First-principles data

We ran r2SCAN+rVV10 on zinc-blende ZnTe and found that its volume per atom is 28 Å³ per atom. Experimentally, it has a volume of 28.22 Å³/atom (diffraction).